First-principles data

BiSeBr in No. 62; HSE06@PBE; computed min. direct gap: 2.254 eV; vs measured: BiSeBr (Pnma): smallest direct gap = 1.54 eV (film, room-temperature photoluminescence peak)